Compound, Space group, System, Method, Volume [Å³ per atom], experiment
face-centered cubic gold, -, at a pressure of 4 GPa, EAM (force field), 16.5, Au (Fm-3m) at ambient pressure: volume = 16.96 Å³/atom (diffraction)
rhombohedral Mg3Zn2O5, R-3m, uniaxial strain ∥ [0001]: -1.5%, rigid-ion Morse (force field), 9.3, -
NiAl3, R-3m, +1.5% uniaxial strain along [0001], EAM (force field), 14.3, -
rhombohedral TiMoCSi, R3m, -, r²SCAN, 13.1, -
omeiite (OsAs2), -, -, PBEsol, 16.9, "volume = 16.66 Å³/atom (298 K, diffraction)"
monoclinic NbSnSe2Te2, P2/m, -, rev-vdW-DF2, 28.6, -
trigonal MgZnO2, P3m1, -, r²SCAN, 11.8, -
orthorhombic Fe5Co2, Fmmm, under biaxial strain of -1.2% in the (001) plane, EAM (force field), 11.3, -